Computed values

Crystal	Space group	Case	measured	Method	Remark	Result
C7Si5	C2, No. 5	-	-	PBEsol	-	computed energy band gap 0.00 eV
Mn2IrPd	P4/mmm	-	-	PET-OMat-S (machine-learned potential)	not the ground state; without LO-TO splitting	highest optical phonon frequency at Γ 254 1/cm
antiperovskite Sc3AlC	Pm-3m, No. 221	-	-	LDA	-	bulk modulus K 112 GPa
yttrium scandium aluminum nitride YScAl2N4	P2/m, No. 10	-	-	r2SCAN	-	electron effective mass m* 0.36 m0
ordered TiGaSn0.5Ge0.5	P4mm, No. 99	-0.5% uniaxial strain along [110]	-	PBEsol	-	D(E) averaged from about 0.2 eV below to about 0.2 eV above EF 0.639 states/eV per atom; strain energy 0.196 meV atom⁻¹; longitudinal stress in uniaxial tension (+) or compression (−) -0.830 GPa
ordered Ge0.5Si0.5O2	Cmmm, No. 65	+1% uniaxial strain along [010]	-	PET-OMat-S (machine-learned potential)	-	V/N 8.9 Å^3/atom
ordered Ge0.4Si0.6	R3m, No. 160	+2.4% shear strain between [11-20] and [0001]	-	PBE	-	strain energy 2.027 meV atom⁻¹; shear stress 1.252 GPa
Fe3In2 intermetallic	R-3m, No. 166	-	-	PET-OMat-S (machine-learned potential)	-	GH 34.26 GPa; Young's modulus (Voigt–Reuss–Hill average) 90.67 GPa; elastic modulus C11 154.6 GPa; elastic modulus C12 85.59 GPa; elastic modulus C13 39.56 GPa; elastic modulus C33 141.2 GPa
cubic ScPb2TaO6	Fm-3m	-	-	r2SCAN	-	computed energy band gap 3.03 eV
FePtNi6	P4/mmm	-	-	PET-OMat-S (machine-learned potential)	-	V/N 11.6 Å^3/atom
ordered Ge0.3Si0.7	R3m, No. 160	-	-	PET-OMAD-S (machine-learned potential)	-	GH 46.57 GPa; Young's modulus (Voigt–Reuss–Hill average) 117.3 GPa; isotropic Poisson ratio (VRH) 0.259; Vickers hardness (empirical model) 7.032 GPa; polycrystalline longitudinal sound velocity 6.569 km/s; speed of sound (shear waves, polycrystal) 3.746 km/s
titanium vanadium oxide TiVO4	P21/c, No. 14	-0.8% uniaxial strain along [100]	-	PBE	-	net magnetization 0.17 Bohr magnetons per atom
W2MoGe3Si3	I4mm, No. 107	+2% biaxial strain in the (001) plane	-	PET-MAD-S 1.6 (machine-learned potential)	-	V/N 14.6 Å^3/atom
gallium aluminum phosphide Ga2AlP3	I-4m2, No. 119	-	-	PBE	-	wavenumber of the lowest-lying optical phonon at the Brillouin zone centre (negative if imaginary) 96.42 1/cm
sodium orthoantimonate	I-43m, No. 217	-	Na3SbO4 (phase not stated): formation enthalpy -352 kcal/mol (298 K)	revTPSS	doubtful: it includes the strain energy of another functional's geometry	formation energy -1.49 eV per atom
manganese tin tantalum oxide MnSnTa2O8	C2/m, No. 12	+2.4% biaxial strain in the (100) plane, other dimensions held	-	PBEsol	-	computed energy band gap 0.98 eV
iridium monosilicide	F-43m, No. 216	at 12 GPa	-	PBEsol	without LO-TO splitting	highest optical phonon frequency at Γ 463 1/cm
γ-gallium selenide	R3m, No. 160	+2% biaxial strain in the (0001) plane	unstrained GaSe (R3m): band gap 2.0 eV	HSEsol	-	computed minimum vertical band gap 1.009 eV
bismuth antimonate	Cmmm, No. 65	-	-	PBE	-	computed energy band gap 0.82 eV
copper gallium bromide CuGaBr4	C2/m, No. 12	-0.5% uniaxial strain along [010]	-	PBE+D3(BJ)	doubtful	cell length a 12.44 Å; mean lateral strain ε_lat -0.002 %
Ta3NbC4	Pmmm	-0.75% uniaxial strain along [001]	-	PBE	doubtful: the k-mesh, or the interpolation on it, may be too coarse	D(E) averaged from about 0.2 eV below to about 0.2 eV above EF 0.319 states/eV per atom
platinum palladium telluride PtPdTe4	P21/c, No. 14	-	-	PBEsol	-	V/N 23.8 Å^3/atom
LiPdCu intermetallic	Imma, No. 74	-	-	PBEsol	-	θD^el 368.0 K
Cs2LiIrC6N6	Fm-3m, No. 225	+1.2% biaxial strain in the (001) plane	-	LDA	-	electron effective mass m* 1.46 m0
potassium strontium indium phosphide KSrIn3P4	P-43m, No. 215	-	-	PBEsol	-	GH 8.60 GPa; Young's modulus (Voigt–Reuss–Hill average) 24.17 GPa; elastic modulus C11 67.78 GPa; elastic modulus C12 30.17 GPa; elastic modulus C44 4.78 GPa
GaAl2BAs4	Cm, No. 8	at 1 GPa	-	PBE	doubtful: the gap is so narrow that the bands may be crossed or inverted	computed minimum vertical band gap 0.597 eV
FePt3Ni2	P2/m	-	-	PBEsol	-	cell length a 7.732 Å; lattice parameter b 2.678 Å; c 8.051 Å; mass density 16.11 g cm⁻³; average nearest-neighbor distance 2.608 Å; β (conventional cell) 110.3 degrees
Sc2ZrSiO7	Cmc21	-	-	PBE	doubtful	mh* (harmonic average over directions) 1.621 m0
wurtzite cadmium sulphide	-	+6.75% shear strain between [11-20] and [0001]	unstrained CdS (P63mc): electron mass 0.21 m_e (average weighted mass)	LDA	-	electron effective mass m* 0.11 m0
CoNi4Cu5 intermetallic	P-6m2, No. 187	-3% biaxial strain in the (0001) plane	-	EAM (force field)	-	V/N 11.0 Å^3/atom
MgCoGeO4	Imma	-0.5% biaxial strain in the (010) plane	-	PBEsol	-	maximum first-shell bond length around oxygen 2.073 Å; strain perpendicular to the (010) plane 0.460 %
ordered W0.25Mo0.75Se2	P-6m2, No. 187	+1.5% shear strain between [0001] and [11-20]	-	vdW-DF-cx	-	computed energy band gap 0.72 eV